Computed values

Formula & Space group & Case & Theory & Remark & Result & observed \\
\hline
ordered Ge$_{0.25}$Si$_{0.75}$O$_{2}$ & P3$_{2}$21 & - & DFT-r2SCAN & - & magnetization M 0.00 Bohr magnetons per atom & - \\
BaOs4Sb12 & Im-3 & - & DFT-r2SCAN & - & mean formation energy of a set of vacancies 2.07 eV & - \\
K4HfO4 & P-1 & (101) surface & DFT-r2SCAN & - & ionization potential (IP) 3.41 eV & - \\
pentatitanium trisilicide (Ti$_{5}$Si$_{3}$) & P6$_{3}$/mcm & - & DFT-r2SCAN & - & magnetization M 0.00 Bohr magnetons per atom & - \\
PrTiGe & P4/nmm & - & DFT-r2SCAN & 4f moments left out & largest site-resolved magnetic moment 0.86 μB; saturation magnetisation μ_0M_s 0.00 T; magnitude of the spin polarization at the Fermi level 0.00 % & - \\
Gd$_{3}$YO$_{6}$ & R$\bar{3}$ & (11$\bar{2}$3) surface & DFT-r2SCAN & - & surface formation energy 1.29 J/m² & - \\
Co$_{3}$Fe$_{2}$Er & P6/mmm & - & DFT-r2SCAN & - & spin polarization of the current (negative for minority spin) 42 %; lowest plasma frequency ω$_{p}$ along any direction 4.30 eV; max. eigenvalue of the ω$_{p}$ tensor 4.47 eV; resistivity × mean free path (ρλ) 14.5 10⁻¹⁶ Ω m²; minimum ρλ over the transport axes 12.0 10⁻¹⁶ Ω m²; resistivity–mean free path product along the least favorable axis 16.2 10⁻¹⁶ Ω m² & - \\
Mn$_{3}$CoSi$_{4}$ & R3 & neutral vacancy on the Co sublattice (V$_\text{Co}$) & DFT-r2SCAN & - & change in net magnetic moment per vacancy -1.49 μB & - \\
LaYO$_{2}$(O$_{2}$) & Cm & - & DFT-HSE06 & - & theoretical min. direct gap 5.62 eV; theoretical E$_{gap}$ with SO coupling 5.54 eV & - \\
La2Pd2Ge & C2/c & (101) surface & DFT-r2SCAN & - & surface formation energy 0.96 J/m² & - \\
Sn$_{2}$Sb$_{2}$Se$_{5}$ & Pnma & - & r2SCAN+rVV10 & - & V/N 27.5 Å3/atom & - \\
Na$_{5}$H$_{7}$Se$_{4}$O$_{18}$ & P$\bar{1}$ & - & DFT-r2SCAN & - & formation energy from the elements -1.20 eV per atom & - \\
GeSe2 & Fdd2 & - & DFT-r2SCAN & - & magnetization M 0.00 Bohr magnetons per atom & - \\
Ti$_{2}$Te & Pnma & (100) surface & DFT-r2SCAN & - & E$_{vac}$ − E$_{F}$ 3.78 eV & - \\
perovskite SmRhO$_{3}$ & - & - & first-order quasi-harmonic phonons in HSE06 (with r2SCAN's k-mesh correction) & - & mean atomic volume at room temperature from the HSE06 hybrid functional with lattice vibrations included 11.86 Å3/atom; absolute ratio of negative- to positive-Grüneisen mode contributions to thermal expansion at room temperature (HSE06) 0.00 % & volume = 11.81 Å³/atom (294 K, diffraction) \\
Cu$_{2}$HgGeTeS$_{3}$ & Cm & (110) surface & DFT-r2SCAN & - & surface formation energy 0.34 J/m² & - \\
Ag$_{3}$Sc(PO$_{4}$)$_{2}$ & C2/m & - & r2SCAN+rVV10 & - & electron density-of-states effective mass 0.59 m_e; m*$_{DOS}$,h 9.75 m_e; smallest splitting between the lowest and next conduction bands near the conduction band minimum 2.17 eV; electron effective mass in the lightest direction 0.49 m_e; largest principal value of the conduction-band effective mass tensor 0.78 m_e; splitting between the spin-up and spin-down conduction band minima 0.00 eV & - \\
FeTiSbO$_{6}$ & P4$_{2}$nm & - & r2SCAN+U & - & formation energy from the elements -2.22 eV per atom & - \\
strontium scandate (SrSc$_{2}$O$_{4}$) & Cmcm & - & DFT-r2SCAN & - & V/N 12.6 Å3/atom & - \\
Ca$_{3}$Rh$_{4}$Sn$_{4}$ & I$\bar{4}$3m & neutral vacancy on the Sn sublattice (V$_\text{Sn}$), Sn-rich limit & DFT-r2SCAN & - & formation energy 2.60 eV & - \\
Nb3ZnN & Cmcm & - & DFT-r2SCAN & - & ρ 8.24 g/cm³; energy relative to the most stable decomposition products 60 meV atom⁻¹; cohesive energy of the solid 5.78 eV per atom; DOS at the Fermi level 0.44 per eV per atom & - \\
ordered ZnTe$_{0.5}$Se$_{0.5}$ & P$\bar{4}$m2 & As on the Se site (As$_\text{Se}$) & the study of a defect (r2SCAN+rVV10, against HSE06's band edges, with one trapped carrier's self-interaction removed) & - & E$_{form}$ (mid-gap Fermi level, growth conditions favoring the defect) 0.14 eV & - \\
Hf$_{2}$ZrN$_{4}$ & Pnma & - & r2SCAN+rVV10 & - & incompressibility 221 GPa & - \\
Fe3In2 & R-3m & - & DFT-r2SCAN & - & theoretical energy band gap 0.00 eV & - \\
PbSi$_{3}$ & P$\bar{4}$m2 & (111) surface & r2SCAN+rVV10 & - & surface formation energy 0.90 J/m² & - \\
lanthanum formate (La(HCO$_{2}$)$_{3}$) & R3m & (11$\bar{2}$0) surface & r2SCAN+rVV10 & - & surface formation energy 0.39 J/m² & - \\
Ca$_{2}$MnTaO$_{6}$ & P$\bar{1}$ & - & DFT-r2SCAN & - & largest site-resolved magnetic moment 3.25 μB; saturation magnetisation μ_0M_s 0.00 T; E(lowest non-FM order) − E(FM) -9 meV per magnetic atom & - \\
BiInS$_{2}$ & P2$_{1}$/m & - & r2SCANh & - & magnetization M 0.00 Bohr magnetons per atom & - \\
Ba4TbO(BO3)3 & Cm & - & DFT-r2SCAN & without LO-TO splitting & ω$_{max}$(Γ) 1308 cm⁻¹ & - \\
BaMg2O3 & Immm & - & HSE06 with spin-orbit coupling where it matters, at 300 K & - & n-type DOS effective mass m$_{d}$* at the HSE06 level 0.58 m_e & - \\
CaZn$_{2}$F$_{6}$ & Pbcn & - & DFT-HSE06 & - & theoretical energy band gap 7.00 eV & - \\
In31ZrN32 & Pm-3m & - & DFT-r2SCAN & - & ρ 8.38 g/cm³; energy relative to the most stable decomposition products 174 meV atom⁻¹; cohesive energy of the solid 3.63 eV per atom; DOS at the Fermi level 0.04 per eV per atom & - \\